DFT-PBE gives Na$_2$Au (I4/mcm) a lattice parameter a of 7.376 angstrom, a c-axis lattice parameter of 5.684 angstrom, a density ρ of 5.218 g cm⁻³ and a mean nearest-neighbour distance of 3.000 angstrom. In experiments on Na2Au (I4/mcm), a = 7.402, c = 5.511 Å (Fe2B type).
DFT-PBE gives NbP (I4$_1$md) a lattice parameter a of 3.344 angstrom, a c-axis lattice parameter of 11.46 angstrom, a density ρ of 6.422 g cm⁻³ and a mean nearest-neighbour distance of 2.544 angstrom. Experimentally, it has a = 3.325, c = 11.38 Å (NbP type, room-temperature phase) and a density of 6.5 g/cm³ (tetragonal, 298 K).
DFT-PBE gives KCu2VSe4 (Ama2) a lattice parameter a of 7.743 angstrom, a b-axis lattice constant of 18.90 angstrom, a c-axis lattice parameter of 5.623 angstrom, a density ρ of 4.302 g cm⁻³, a mean nearest-neighbour distance of 2.493 angstrom and a shortest Se–X distance (X in the first shell) of 2.305 angstrom. In experiments on it, a = 7.58, b = 18.484, c = 5.565 Å (293 K, diffraction, on the paper's own axes).
DFT (LDA) gives Pd (Fm$\bar{3}$m) a lattice parameter a of 3.844 angstrom, a density ρ of 12.44 g cm⁻³ and a mean nearest-neighbour distance of 2.718 angstrom. When it is measured, a = 3.89 Å (cubic) and the density is 12.02 g/cm³ (at STP).
PBE+D3(BJ) predicts that LiScS$_2$ (P3m1) (-1% biaxial strain in the (0001) plane) has a lattice parameter a of 3.887 angstrom, a c-axis lattice parameter of 18.44 angstrom, a density ρ of 2.395 g cm⁻³, a mean nearest-neighbour distance of 2.385 angstrom, a shortest Sc–X distance (X in the first shell) of 2.306 angstrom and a longest Sc–X distance (X = first-shell neighbor) of 2.763 angstrom.
PBE+D3(BJ) gives In2PI (P3m1) (+0.8% biaxial strain in the (0001) plane) a lattice parameter a of 4.124 angstrom, a c-axis lattice parameter of 23.61 angstrom, a density ρ of 5.551 g cm⁻³, a mean nearest-neighbour distance of 2.868 angstrom, a shortest I–X distance (X in the first shell) of 3.077 angstrom and a longest I–X distance (X = first-shell neighbor) of 3.171 angstrom.
PBE+D3(BJ) gives MgI2O6 (P3) (+1.6% biaxial strain in the (0001) plane) a lattice parameter a of 5.677 angstrom, a c-axis lattice parameter of 4.615 angstrom, a density ρ of 4.824 g cm⁻³, a mean nearest-neighbour distance of 1.870 angstrom, a shortest O–X distance (X in the first shell) of 1.837 angstrom and a longest O–X distance (X = first-shell neighbor) of 2.098 angstrom.
rev-vdW-DF2 gives FeCoSeTe (Pmm2) (-2.25% biaxial strain in the (001) plane) a lattice parameter a of 3.631 angstrom, a b-axis lattice constant of 3.639 angstrom, a c-axis lattice parameter of 5.764 angstrom, a density ρ of 7.006 g cm⁻³, a mean nearest-neighbour distance of 2.329 angstrom and a shortest Te–X distance (X in the first shell) of 2.460 angstrom.
DFT-PBE predicts that rock salt LaP (Fm$\bar{3}$m) has a lattice parameter a of 6.053 angstrom, a density ρ of 5.087 g cm⁻³, a mean nearest-neighbour distance of 3.027 angstrom, a shortest P–X distance (X in the first shell) of 3.027 angstrom and a longest P–X distance (X = first-shell neighbor) of 3.027 angstrom. As measured, it has a = 6.025 Å (X-ray diffraction) and a density of 5.22 g/cm³.
DFT-PBE predicts that ordered Si$_{3.5}$Ge$_{1.5}$C$_2$ (R3m) (-1.5% biaxial strain in the (0001) plane) has a lattice parameter a of 3.256 angstrom, a c-axis lattice parameter of 63.52 angstrom, a density ρ of 3.951 g cm⁻³, a mean nearest-neighbour distance of 2.008 angstrom, a shortest Ge–X distance (X in the first shell) of 2.313 angstrom and a longest Ge–X distance (X = first-shell neighbor) of 2.425 angstrom.
DFT-PBE gives Cd$_2$Mn$_2$SeTe$_3$ (P3m1) (+0.5% uniaxial strain along [1-100]) a lattice parameter a of 4.169 angstrom, a c-axis lattice parameter of 13.66 angstrom, a density ρ of 6.456 g cm⁻³, a mean nearest-neighbour distance of 2.889 angstrom, a shortest Mn–X distance (X in the first shell) of 2.778 angstrom and a longest Mn–X distance (X = first-shell neighbor) of 3.510 angstrom.
DFT (r2SCAN) gives ordered BaS$_{0.5}$Te$_{0.5}$ (R$\bar{3}$m) a lattice parameter a of 4.751 angstrom, a c-axis lattice parameter of 23.45 angstrom, a density ρ of 4.720 g cm⁻³, a mean nearest-neighbour distance of 3.319 angstrom, a shortest S–X distance (X in the first shell) of 3.268 angstrom and a longest S–X distance (X = first-shell neighbor) of 3.268 angstrom.
DFT-PBEsol gives sigma-Ta$_2$Al (P4$_2$/mnm) (+1% uniaxial strain along [110]) a lattice parameter a of 9.887 angstrom, a c-axis lattice parameter of 5.155 angstrom, a density ρ of 12.82 g cm⁻³, a mean nearest-neighbour distance of 2.645 angstrom, a shortest Ta–X distance (X in the first shell) of 2.557 angstrom and a longest Ta–X distance (X = first-shell neighbor) of 3.309 angstrom. In experiments on unstrained Ta2Al (Nb2Al type, P42/mnm), a = 9.828, c = 5.232 Å. In experiments on unstrained Ta2Al (P42/mnm), the density is 12.774 g/cm³ (X-ray).
DFT-PBEsol predicts that In$_2$Si$_2$O$_7$ (C2/m) (-2% biaxial strain in the (001) plane) has a lattice parameter a of 6.501 angstrom, a b-axis lattice constant of 8.486 angstrom, a c-axis lattice parameter of 4.821 angstrom, a density ρ of 5.074 g cm⁻³, a mean nearest-neighbour distance of 1.719 angstrom and a shortest Si–X distance (X in the first shell) of 1.614 angstrom. When In2Si2O7 (C2/m) is measured, a = 6.626, b = 8.604, c = 4.707 Å (single crystal, 300 K, single-crystal X-ray diffraction, on the paper's own axes). When unstrained In2Si2O7 (C2/m) is measured, the density is 5112 kg/m³.
PBE+D3(BJ) gives P (Cmce) (+1.6% biaxial strain in the (010) plane) a lattice parameter a of 3.380 angstrom, a b-axis lattice constant of 10.17 angstrom, a c-axis lattice parameter of 4.231 angstrom, a density ρ of 2.829 g cm⁻³, a mean nearest-neighbour distance of 2.248 angstrom and a shortest P–X distance (X in the first shell) of 2.248 angstrom. In experiments on P (A17, Cmce), a = 3.31 Å (293 K, on the paper's own axes). In experiments on unstrained P (black, orthorhombic, Cmce), the density is 2.7 g/cm³.
DFT (r2SCAN) predicts that ordered MgS$_{0.5}$Te$_{0.5}$ (P4/mmm) (at 8 GPa) has a lattice parameter a of 3.844 angstrom, a c-axis lattice parameter of 5.399 angstrom, a density ρ of 4.335 g cm⁻³, a mean nearest-neighbour distance of 2.699 angstrom, a shortest Te–X distance (X in the first shell) of 2.699 angstrom and a longest Te–X distance (X = first-shell neighbor) of 2.718 angstrom.